formula & space group & case & measured & method & theoretical VBM–CBM gap [eV] \\
\hline
AgScSnO4 & I-4 & - & - & DD-RSH-CAM+SOC & 4.81 \\
Cu2SiS3 & Cmc21 & +2% [100] uniaxial strain & unstrained Cu2SiS3 (Cc): band gap 2.56 eV (powder) & B3LYP & 2.75 \\
chalcopyrite ZnSiAs2 & - & - & band gap 1.7 eV & HISS & 2.03 \\
MgSeO4 & Cmcm & - & - & hybrid DFT (HSE06) & 5.31 \\